{"compound": "Fe5Co6Al (001)", "space_group": "Immm", "system": "thickness t = 11.9 Å", "method": "EAM (force field)", "surface energy per unit area [J m⁻²]": 1.83}
{"compound": "TaNbAgS4", "system": "neutral Ag(Nb) in a sheet, 28 atoms per supercell", "method": "optB86b-vdW", "DOS near EF (about ±0.4 eV) [states/eV per atom]": 0.453}
{"compound": "InBiSb", "space_group": "P6_3/mmc", "method": "LDA", "volume per atom [A^3/atom]": 28.1}
{"compound": "CdSnSb2", "space_group": "I-42d", "system": "(110) surface, 4.6 Å film", "method": "r²SCAN", "mean distance to the closest neighbouring atom [angstrom]": 2.756, "slab thickness d between the centres of the outermost atoms [angstrom]": 3.349, "shortest nearest-neighbor distance [angstrom]": 2.741}
{"compound": "Sr2Au4InSi3", "space_group": "P-4m2", "method": "PBEsol", "DOS near EF (about ±0.4 eV) [states/eV per atom]": 0.384}
{"compound": "Zr2TiS3Se3", "system": "Sc(Zr) (next to 3 S and 3 Se) in a sheet, on 1 of 6 sublattice sites", "method": "HSE06", "remark": "doubtful", "WF [eV]": 6.68}
{"compound": "Rb2KRhCl6 (11-20)", "space_group": "P-3m1", "system": "thickness t = 10.5 Å", "method": "vdW-DF-cx", "E_vac − E_VBM [eV]": 5.53}
{"compound": "Sc2Ti2MoAl3", "space_group": "F222", "method": "PET-OMAD-S (machine-learned potential)", "mixing energy relative to Sc4MoAl3 and Ti4MoAl3 in the I4/mmm structure [meV/atom]": 20.60}
{"compound": "YFeF6", "space_group": "C2/m", "method": "HSE06", "remark": "doubtful", "directionally averaged hole effective mass (harmonic mean) [mₑ]": 3.404}
{"compound": "W2S3Se", "space_group": "P21/m", "system": "sheet, 1 layer", "method": "HSE06@PBE", "computed band gap Eg [eV]": 2.27}
{"compound": "SrMg5", "space_group": "P6/mmm", "system": "Pb substituting for Mg (6-fold site), 1.67% Pb", "method": "r²SCAN", "DOS near EF (about ±0.4 eV) [states/eV per atom]": 0.531}
{"compound": "SrGd2Al2O7", "space_group": "I4/mmm", "system": "neutral Al vacancy, 48-atom cell", "method": "HSE06", "remark": "doubtful", "computed maximum gap around the Fermi energy [eV]": 4.716, "computed energy separation between the highest filled and lowest empty states [eV]": 0.321, "net μ_spin per cell [Bohr magnetons]": 53, "maximum local spin moment [Bohr magnetons]": 6.936}
{"compound": "Hf4Ru3Ir", "space_group": "I4/mmm", "system": "(100) surface, 11.4 Å film", "method": "optB88-vdW", "remark": "doubtful: it includes the strain energy of another functional's geometry", "surface energy per unit area [J m⁻²]": 2.16}
{"compound": "Ti2NbSi6", "space_group": "C222", "method": "HSE06", "DOS near EF (about ±0.2 eV) [states/eV per atom]": 0.238}
{"compound": "Cd2GeSe4 (101)", "space_group": "I-42m", "system": "thickness t = 15.7 Å", "method": "HSE06", "computed smallest valence-to-conduction band gap at the same k-point [eV]": 2.526}
{"compound": "Hf7TiIr4", "space_group": "Cm", "system": "close pair", "method": "HSE06", "remark": "doubtful: it includes the strain energy of another functional's geometry", "E(pair) − E(isolated defects) [eV]": -0.567}
{"compound": "Fe3Ir", "space_group": "Pmmn", "method": "optB88-vdW", "DOS near EF (about ±0.2 eV) [states/eV per atom]": 1.239, "maximum local spin moment [Bohr magnetons]": 0.002}
{"compound": "Bi3InO6", "space_group": "R-3", "system": "Se(O) (4-fold site), on 1 of 24 sublattice sites", "method": "r²SCAN", "computed maximum gap around the Fermi energy [eV]": 2.255, "computed energy separation between the highest filled and lowest empty states [eV]": 2.255}
{"compound": "MgPtCuIn", "space_group": "F-43m", "system": "Ni(Cu), on 1 of 8 sublattice sites", "method": "PBEsol", "DOS near EF (about ±0.4 eV) [states/eV per atom]": 0.325}
{"compound": "Hf6RuGa2", "space_group": "P-62m", "system": "neutral V(Ga), 27 atoms per supercell", "method": "PBEsol", "DOS near EF (about ±0.4 eV) [states/eV per atom]": 0.997}
{"compound": "Li2HfCl6", "space_group": "R-3", "system": "isolated sheet, 3-layer-thick film", "method": "HISS", "computed band gap Eg [eV]": 6.35}
{"compound": "SrMg2F6 (10-11)", "space_group": "P-31m", "system": "thickness t = 13.6 Å", "method": "r²SCAN", "computed smallest valence-to-conduction band gap at the same k-point [eV]": 7.146}
{"compound": "WFePt2", "space_group": "I4/mmm", "method": "EAM (force field)", "B0 [GPa]": 235}
{"compound": "Hf3Pt2NiAl3", "space_group": "P-62m", "method": "HSEsol", "computed band gap Eg [eV]": 0.00}
{"compound": "KMgH9C2O10", "space_group": "P-1", "method": "PBEsol", "cell length a [angstrom]": 5.258, "unit-cell edge length b [angstrom]": 6.633, "lattice constant c [angstrom]": 7.047}
{"compound": "Ag3GaBi3S8", "space_group": "R-3m", "system": "neutral Ga(S) (5-fold site), pure-element reservoirs, 30-atom supercell", "method": "PBEsol", "energy of formation [eV]": 0.88}
{"compound": "HfSSe", "space_group": "P1", "system": "P(Se) (site 1 of 5), on 1 of 10 sublattice sites", "method": "rVV10", "substitution energy E_sub [eV]": 1.84}
{"compound": "NaHS", "space_group": "Pmc2_1", "method": "PBEsol", "computed band gap Eg [eV]": 3.04}
{"compound": "Ti4SnC2P", "space_group": "P-6m2", "system": "W(Ti) (site 2 of 2), on 1 of 16 sublattice sites", "method": "r²SCAN", "substitution energy E_sub [eV]": 1.60}
{"compound": "ordered W0.5Mo0.5SSe", "space_group": "P2/m", "system": "isolated sheet, thickness 1 layer", "method": "HISS+SOC", "computed band gap Eg [eV]": 2.01, "experiment": "W0.5Mo0.5SSe (alloy, P63/mmc): optical gap 1.74 eV (nanostructure, UV-Vis absorbance)"}
{"compound": "Ni5CuAu3", "space_group": "Imm2", "method": "MACE-MPA-0 (machine-learned potential)", "transverse acoustic velocity vT in polycrystalline form [km/s]": 2.056, "Debye temperature ΘD from the average sound velocity [K]": 288.9}
{"compound": "Hf2TiSiC4 (11-20)", "space_group": "P3m1", "system": "thickness t = 5.1 Å", "method": "HISS", "EA [eV]": 2.32}